Computed values

[HSE06] BeCd₃S₂Te₂ (R3m, rhombohedral): computed band gap = 1.0 eV
[GW (G0W0@r2SCAN)] chalcopyrite ZnSiN₂, at 5 GPa: computed band gap = 4.8 eV
[PBEsol] scheelite-type CaMoO₄, -1% uniaxial strain along [001]: computed band gap = 3.4 eV; vs measured: unstrained CaMoO4 (I41/a): band gap = 3.87 eV (powder, optical band gap)
[r2SCAN] Sc₄CuAgGa₆ (Fmm2, orthorhombic): computed band gap = 0.0 eV
[HSE06] K₂MgSiS₄ (I4̄2m, tetragonal): computed band gap = 4.7 eV
[HSE06] Sr2SnO4 (Cmce), -3% biaxial strain in the (100) plane, other dimensions held: computed band gap = 5.3 eV; vs measured: unstrained Sr2SnO4 (Cmce): optical gap = 4.6 eV (roughly, at an unstated temperature, by optical absorption)
[B3PW91] Cs₃NaTe (Pm3̄m, cubic): computed band gap = 1.1 eV
[PBEsol+D3(BJ)] MgCdZn2O4 (I-4m2), +1% biaxial strain in the (001) plane: computed band gap = 0.3 eV
[evGW0@r2SCAN] AlB₄N₅ (I4̄m2, tetragonal): computed band gap = 4.8 eV
[HSE06] Sr₂CoZnO₂Se₂ (P3m1, trigonal), -0.5% uniaxial strain along [11-20] (remark: not the ground state): computed band gap = 2.6 eV
[HISS] B19 WIr (Pmma, orthorhombic): computed band gap = 0.0 eV
[MS-PBEl] K₂AuBr₂Cl₂ (Cmmm, orthorhombic) (remark: doubtful: a missing or small moment may come from starting with too little spin, or none): computed band gap = 0.0 eV